Formula  Symmetry  lab value  Functional  V/N [Å³/atom]
InBr  I41/amd  InBr (Cmcm): volume 32.67 Å³/atom (diffraction)  HSE06+D3  30.8
rhombohedral NdAl3(BO3)4  -  -  r²SCAN  9.2